Fe₂NiPtB₄ (space group Pm) ((1,1) superlattice) was studied in DFT-PBEsol, where its average distance between Ni and its 7 nearest neighbours equals 2.135 Å and its average distance between Pt and its 7 nearest neighbours equals 2.241 Å.

FeCoPdNi (space group R3m) was studied in PET-OMat-S (machine-learned potential), where its formation energy equals 0.05 eV per atom.

Within MACE-MPA-0 (machine-learned potential), SnGeSi₆ (space group P3m1) ((1,1) superlattice) is found to have a cell volume per atom of 22.6 Å³ per atom.

Within HSE06@PBE, NaAsSe₂ (space group Cm) is found to have a theoretical VBM–CBM gap of 1.02 eV. In experiments on NaAsSe2 (gamma, monoclinic Pc), the band gap is 1.87 eV (powder, 300 K, diffuse reflectance).

Ti2TaNbSi2Ge2 (space group Pmm2) (1 + 1 superlattice) was studied in AM05, where its N(E) within ~0.4 eV of EF equals 0.504 states/eV per atom.

A 2D slab of germanium carbide (bilayer, 180° twist, C above a hollow site) was studied in DFT-HSE06, where its theoretical VBM–CBM gap equals 1.84 eV.

Ni3Sn2BiSb (space group Pm) (2 + 2 superlattice) was studied in DFT-PBEsol, where its crystal density equals 9.610 g/cm3, its mean NN distance equals 2.585 Å, its unit-cell parameter a equals 5.303 Å, its b lattice parameter equals 4.062 Å, its unit-cell parameter c equals 12.15 Å and its conventional unit cell angle β equals 100.7 deg.

Within PBE+D3(BJ), a sheet of Ga2SeS is found to have a formation energy of -0.57 eV per atom.

TiNiGe half-Heusler was studied in PET-OMat-S (machine-learned potential), where its formation energy equals -0.67 eV per atom.

hexagonal close-packed platinum was studied in DFT-PBEsol, where its cell volume per atom equals 15.1 Å³ per atom. In experiments on Pt (Fm-3m), the volume is 15.08 Å³/atom (diffraction).

A sheet of WSSe (two layers, parallel, S over a hollow) was studied in DFT-PBE (remark: doubtful), where its ionization potential equals 4.12 eV.

ZnFeCo₂ (space group P4/mmm) was studied in DFT-PBEsol, where its cell volume per atom equals 11.1 Å³ per atom.